| Compound | Space group | Case | Method | Remark | Result | measured |
|---|---|---|---|---|---|---|
| ScGa2AlO6 | R3 | -3% biaxial strain in the (0001) plane | HSEsol | - | calculated electronic band gap 5.72 eV | - |
| W2MoO9 | Cmmm | - | GGA-PBEsol | doubtful: the gap is so narrow that the bands may be inverted | orientationally averaged effective hole mass (harmonic average) 1.847 m_e | - |
| Cs2I6PbSn | P4/m | - | RPBE | - | ΔEf -1.31 eV/atom | - |
| GaMgO4Sc | R3m | biaxially strained by +4.5% in the (10-10) plane, cell otherwise fixed | GGA-PBE | - | calculated electronic band gap 2.53 eV | - |
| rocksalt lithium chloride | - | - | GGA-PBE | - | isotropic shear modulus μ (Hill approximation) 21.97 GPa; VRH-averaged elastic modulus E 53.51 GPa; second-order elastic constant C11 54.84 GPa; second-order elastic constant C12 19.94 GPa; second-order elastic constant C44 25.64 GPa | shear modulus 19.26 GPa (rock salt, 295 K, Hill average of single-crystal constants, ultrasonic pulse), Young's modulus 47.97 GPa (NaCl structure, polycrystal, 298 K, Voigt-Reuss-Hill average of single-crystal constants, from single-crystal elastic constants), C11 49.27 GPa (single crystal, 300 K), C12 22.8 GPa (rock-salt, single crystal, 298 K), C44 24.95 GPa (B1, single crystal, 298 K, adiabatic) |
| Ga5P2As3 | R3m | - | GGA-PBEsol | - | electron effective mass 0.07 m_e | - |
| Ta2V2C3Si | R3m | - | r2SCAN+rVV10 | - | DOS within ~0.2 eV of EF 0.555 states/eV per atom | - |
| SbTe3Tl3 | R3m | - | GW (G0W0@PBE) | - | calculated Eg (direct) 0.544 eV | - |
| Sc5N4P | R-3m | - | MACE-MPA-0 (machine-learned potential) | - | average volume per atom 12.7 Å³/atom | - |
| AlO4V2 | Fd-3m | shear strain of +6.75% between the [110] and [001] directions | DFT-LDA | - | DOS within ~0.4 eV of EF 0.607 states/eV per atom; total energy per atom referenced to zero strain 10.28 meV per atom; shearing stress 5.222 GPa | - |
| C7GeSi7Sn | P3m1 | uniaxial [0001] strain of -1% | GGA-PBEsol | - | lattice parameter along the a axis 3.192 Å; c lattice constant 21.56 Å; density 4.120 g cm⁻³; mean distance to the closest neighbouring atom 1.921 Å; minimum first-shell coordination distance d_min of C 1.828 Å; longest center-to-vertex distance in the C coordination polyhedron 2.058 Å | - |
| BiCl2CuS | Cmcm | - | MACE-MPA-0+D3(BJ) (machine-learned potential) | - | average volume per atom 21.5 Å³/atom | volume 21.81 Å³/atom (diffraction) |
| ordered Sn0.25Ge0.75Se | Cc | - | rev-vdW-DF2 | - | electron effective mass 0.22 m_e | - |
| Al2Cu3Ni3 | P-4m2 | under biaxial strain of -0.5% in the (110) plane | GGA-PBEsol | - | out-of-plane strain normal to (110) 0.409 % | - |
| AgF3Rb | Pm-3m | initial space group I4/mcm | GGA-PBE | - | DOS within ~0.4 eV of EF 0.302 states/eV per atom; isotropic shear modulus μ (Hill approximation) 20.04 GPa; VRH-averaged elastic modulus E 53.73 GPa; second-order elastic constant C11 94.17 GPa; second-order elastic constant C12 37.22 GPa; second-order elastic constant C44 15.79 GPa | - |
| C3HfTa2 | Immm | under biaxial strain of -1.5% in the (001) plane | DFT-LDA | - | lattice parameter along the a axis 3.104 Å; b 4.395 Å; c lattice constant 9.543 Å; density 14.71 g cm⁻³; mean distance to the closest neighbouring atom 2.198 Å; minimum first-shell coordination distance d_min of Ta 2.198 Å | - |
| ordered Sn0.3125Ge0.6875 | P3m1 | pressurized to 1 GPa | r2SCAN meta-GGA | - | change in cell volume -1.631 % | - |
| Cs2PbO3 | Cmc21 | +1% uniaxial strain along [001] | GGA-PBE | - | total energy per atom referenced to zero strain 0.474 meV per atom; uniaxial stress (tension positive) 0.722 GPa | - |
| NbN (niobium(III) nitride) | Fm-3m | - | GGA-PBEsol | - | density 8.452 g cm⁻³; mean distance to the closest neighbouring atom 2.190 Å; lattice parameter along the a axis 4.380 Å; mean Nb-site bond distance (CN = 6) 2.190 Å | density 8.4 g/cm³ (fcc, 298 K), a = 4.39 Å (cubic, 298 K) |
| rocksalt potassium fluoride | - | - | MACE-MPA-0+D3(BJ) (machine-learned potential) | - | bulk modulus 31 GPa | bulk modulus 30.5 GPa |
| B4 magnesium monoxide | - | uniaxial [0001] strain of +0.8% | r2SCAN meta-GGA | - | lowest Γ-point phonon frequency excluding acoustic modes (imaginary reported as negative) 193.2 cm⁻¹ | - |
| LiMn2O4 (lithium manganese(III,IV) oxide) | Imma | - | PBE+U | not the ground state | DOS within ~0.4 eV of EF 0.159 states/eV per atom; electron spin polarization in an energy window around EF 100 %; maximum spin magnetic moment on a single atom 3.768 μB | - |
| Li2GaAlGe2 | R3m | - | GGA-PBE | - | average volume per atom 18.4 Å³/atom | - |
| B2 cobalt monoaluminide | - | - | EAM (force field) | - | isotropic shear modulus μ (Hill approximation) 106.6 GPa; VRH-averaged elastic modulus E 260.8 GPa; second-order elastic constant C11 261.7 GPa; second-order elastic constant C12 104.6 GPa; second-order elastic constant C44 130.8 GPa; Poisson's ratio (Hill) 0.223 | Young's modulus 294 GPa (B2) |